Simulation summary

Measurements on unstrained MgMoN2 (P63/mmc) find a volume of 9.68 Å³/atom (298 K, diffraction). With SevenNet-0+D3(BJ) (machine-learned potential), we obtain for rocksaline MgMoN2 (+3% biaxial strain in the (0001) plane) a mean atomic volume of 10.0 Å³/atom. With rVV10, we obtain for Bi2OS2 (P4/nmm) (+4.5% shear strain between [001] and [100]) (remark: without LO-TO splitting) a highest phonon wavenumber at q = 0 (without LO–TO splitting) of 446 cm^-1. With PET-MAD-S 1.6 (machine-learned potential), we obtain for the hafnium carbide Hf3C2 (P-3m1, trigonal) (on the lattice of Sc3C2) (remark: doubtful: it relaxed to a cell whose proportions differ from the given one's by over 8%; without LO-TO splitting) a highest phonon wavenumber at q = 0 (without LO–TO splitting) of 545 cm^-1. Calculations on Ba3SiSe5 (I4/mcm, tetragonal) with r²SCAN yield a hole effective mass (harmonic mean over directions) of 0.569 m₀. Calculations on Rb2K3LiO2Te (Pmm2, orthorhombic) with SevenNet-0 (machine-learned potential) yield a modulus of rigidity (Hill average) of 6.41 GPa, an isotropic Young's modulus in the Voigt–Reuss–Hill (VRH) scheme of 17.38 GPa, a Poisson's ratio (Hill) of 0.355, a polycrystalline longitudinal sound velocity of 3.229 km s⁻¹, a polycrystalline transverse sound velocity of 1.530 km s⁻¹ and a Debye temperature from elastic constants of 163.8 K. Calculations on SrH2CdO2Cl2 (P3m1) with rev-vdW-DF2 yield a mean atomic volume of 16.6 Å³/atom. In the lab, CaTe (Fm-3m) shows a volume of 31.93 Å³/atom (diffraction). With optB88-vdW, we obtain for CaTe (F-43m) a mean atomic volume of 43.9 Å³/atom. With SevenNet-0 (machine-learned potential), we obtain for MgZnHf4In6 (C2/m) a Debye temperature from elastic constants of 156.2 K. With LDA, we obtain for ordered Sc0.6Al0.4N (Immm, orthorhombic) (remark: doubtful) a me* of 0.34 m₀. Calculations on InB4P3As2 (Imm2, orthorhombic) with PET-OMAD-S (machine-learned potential) yield a bulk modulus K of 124 GPa. Calculations on ordered In1.5Ga0.5NAs (Cm, monoclinic) (+1% biaxial strain in the (010) plane, other dimensions held) with revM11 yield a calculated band gap of 4.04 eV. Experiment gives unstrained InSe (γ (3R), R3m) a highest zone-centre phonon of 225 cm⁻¹ (single crystal, A1 nonpolar mode, Raman scattering). Calculations on 3R-indium monoselenide (-2% biaxial strain in the (0001) plane) with rev-vdW-DF2 (remark: without LO-TO splitting) yield a highest phonon wavenumber at q = 0 (without LO–TO splitting) of 226 cm^-1.